DFT results

DFT-PBE run on monoclinic TaNbO5 (space group #10) finished: calculated widest gap in the density of states around EF = 2.667 eV, calculated electronic gap between occupied and empty levels = 2.667 eV
HSE06@PBE run on trigonal MgZn5O6 (space group #156), neutral O vacancy (V_O) (site 1 of 6), supercell size: 36 atoms finished: calculated widest gap in the density of states around EF = 2.054 eV, calculated electronic gap between occupied and empty levels = 2.054 eV
r²SCANh run on hexagonal Ni3Zn2O8 (space group #186), neutral interstitial Zn (Zn_i), supercell size: 26 atoms finished: calculated widest gap in the density of states around EF = 1.035 eV, calculated electronic gap between occupied and empty levels = 1.035 eV, net magnetic moment of the simulation cell (spin only) = 2 Bohr magnetons, largest single-site spin moment (m_max) = 0.936 Bohr magnetons
DFT-HSE06 run on InTe, Sn substituting for In in a sheet, 1 in 18 finished: calculated widest gap in the density of states around EF = 1.323 eV, calculated electronic gap between occupied and empty levels = 0.333 eV, net magnetic moment of the simulation cell (spin only) = 1 Bohr magnetons, largest single-site spin moment (m_max) = 0.146 Bohr magnetons
DFT-PBE run on tetragonal WMoO6 (space group #99), neutral W vacancy (V_W), supercell size: 32 atoms (remark: doubtful) finished: calculated widest gap in the density of states around EF = 1.469 eV
DFT-r2SCAN run on orthorhombic CdZnO2 (space group #25), at a (100) biaxial strain of +1%, indices referred to the ordered structure's axes finished: calculated widest gap in the density of states around EF = 0.282 eV, calculated electronic gap between occupied and empty levels = 0.282 eV
DFT-PBE run on HfSSe, sheet finished: calculated widest gap in the density of states around EF = 0.690 eV, calculated electronic gap between occupied and empty levels = 0.690 eV
HSE03 run on zinc-blende TiC (space group #216), substitutional As on the C site (As_C), 1 in every 16 substituted finished: calculated widest gap in the density of states around EF = 0.671 eV, calculated electronic gap between occupied and empty levels = 0.000 eV
DFT-PBE run on orthorhombic HfZr3O8 (space group #25) finished: calculated widest gap in the density of states around EF = 4.142 eV, calculated electronic gap between occupied and empty levels = 4.142 eV
DFT-HSE06 run on MoSSe, sheet finished: calculated widest gap in the density of states around EF = 2.112 eV, calculated electronic gap between occupied and empty levels = 2.112 eV
revPBE+D3(BJ) run on monoclinic Cd2SeSO8 (space group #6), neutral Cd vacancy (V_Cd) (site 2 of 2), supercell size: 24 atoms finished: calculated widest gap in the density of states around EF = 2.606 eV, calculated electronic gap between occupied and empty levels = 0.000 eV
DFT-HSE06 run on trigonal Cd2SSe (space group #156), neutral Se vacancy (V_Se), supercell size: 36 atoms finished: calculated widest gap in the density of states around EF = 2.389 eV, calculated electronic gap between occupied and empty levels = 2.389 eV
DFT-PBEsol run on orthorhombic GaAlN2 (space group #26) finished: calculated widest gap in the density of states around EF = 2.850 eV, calculated electronic gap between occupied and empty levels = 2.850 eV
HSE06@PBE run on trigonal GaAl2N3 (space group #156), substitutional In on the Ga site (In_Ga) (site 2 of 2), 1 in every 8 substituted finished: calculated widest gap in the density of states around EF = 3.813 eV, calculated electronic gap between occupied and empty levels = 3.813 eV; vs measured: GaAl2N3 (alloy, P63mc): band gap 4.87 eV (film, optical transmittance and reflectance)
PBEsol+U run on HfTi3O8 (space group Cmmm), V substituting for Ti (site 1 of 2), 1 in 6 (remark: doubtful) finished: calculated widest gap in the density of states around EF = 1.288 eV
AM05 run on tetragonal perovskite BaTiO3, neutral Ba vacancy (V_Ba), supercell size: 30 atoms (remark: doubtful: the moment doesn't fit the electron count, so bands are partly filled on this k-mesh) finished: calculated widest gap in the density of states around EF = 2.051 eV, calculated electronic gap between occupied and empty levels = 0.000 eV; vs measured: undoped BaTiO3 (perovskite, P4mm): band gap 3.3 eV (approximate)
HSE06@PBE run on Mg2Cd4ZnHgTe8 (space group Imm2), neutral Zn-on-Mg antisite (site 1 of 2), 32-atom cell finished: calculated widest gap in the density of states around EF = 1.312 eV, calculated electronic gap between occupied and empty levels = 1.312 eV
vdW-DF-cx run on orthorhombic Sb2Se3 (space group #62), neutral Se vacancy (V_Se) (2-fold site), supercell size: 40 atoms finished: calculated widest gap in the density of states around EF = 0.382 eV, calculated electronic gap between occupied and empty levels = 0.382 eV; vs measured: undoped Sb2Se3 (orthorhombic, Pnma): band gap 1.2 eV (0 K, approximate)
DFT-PBE run on trigonal Ba3Hf2SnO9 (space group #164), substitutional N on the O site (N_O) (next to 2 Hf), 1 in every 18 substituted finished: calculated widest gap in the density of states around EF = 3.009 eV, calculated electronic gap between occupied and empty levels = 0.000 eV
HSEsol run on trigonal MgZnO2 (space group #156), substitutional Cu on the Zn site (Cu_Zn) (site 1 of 2), 12.5% Cu doping finished: calculated widest gap in the density of states around EF = 1.556 eV, calculated electronic gap between occupied and empty levels = 0.000 eV, net magnetic moment of the simulation cell (spin only) = 1 Bohr magnetons, largest single-site spin moment (m_max) = 0.617 Bohr magnetons; vs measured: MgZnO2 (alloy, P63mc): band gap 4.5 eV (film)
DFT-PBE run on ScZnGaO4 (space group R3m), neutral O vacancy (next to 1 Ga and 3 Sc), 28-atom cell finished: calculated widest gap in the density of states around EF = 2.120 eV, calculated electronic gap between occupied and empty levels = 2.120 eV
DFT (LDA) run on zinc blende ZnS (space group F-43m) finished: calculated widest gap in the density of states around EF = 2.125 eV, calculated electronic gap between occupied and empty levels = 2.125 eV; vs measured: band gap 3.68 eV (zincblende, 300 K)
HSE06@PBE run on Ge3SiO8 (space group C2), neutral Ge interstitial, 24-atom cell finished: calculated widest gap in the density of states around EF = 3.819 eV, calculated electronic gap between occupied and empty levels = 3.819 eV
DFT (LDA) run on In3Al5P8 (space group Cm), Hg substituting for Al (site 4 of 5), 1 in 10 finished: calculated widest gap in the density of states around EF = 1.146 eV, calculated electronic gap between occupied and empty levels = 0.000 eV